Hf2Cd (I4/mmm) by PBE (remark: without LO-TO splitting) -> top optical phonon 143 cm⁻¹
AgCuIn4 (I422) by PET-OMat-S (machine-learned potential) (remark: without LO-TO splitting) -> top optical phonon 162 cm⁻¹
WC-type NbN, biaxially strained by +1% in the (0001) plane by PET-MAD-S 1.6 (machine-learned potential) (remark: without LO-TO splitting) -> top optical phonon 505 cm⁻¹
rhombohedral perovskite LaAlO3 by PBEsol (remark: without LO-TO splitting) -> top optical phonon 752 cm⁻¹
ZrWSn2S8 (C2/m) by MACE-MPA-0 (machine-learned potential) (remark: without LO-TO splitting) -> top optical phonon 315 cm⁻¹
half-Heusler HfNiSi by PET-OMat-S (machine-learned potential) (remark: without LO-TO splitting) -> top optical phonon 306 cm⁻¹
ordered Mg0.5Zn0.5Cl2 (C2/m), +1.6% biaxial (100) strain at constant perpendicular cell length by PBE+D3(BJ) (remark: without LO-TO splitting) -> top optical phonon 312 cm⁻¹
HfSiO4 (P-4m2) by SevenNet-l3i5 (machine-learned potential) (remark: without LO-TO splitting) -> top optical phonon 774 cm⁻¹ [experiment: HfSiO4 (I41/amd): highest zone-centre phonon 1018 cm⁻¹ (Raman spectroscopy)]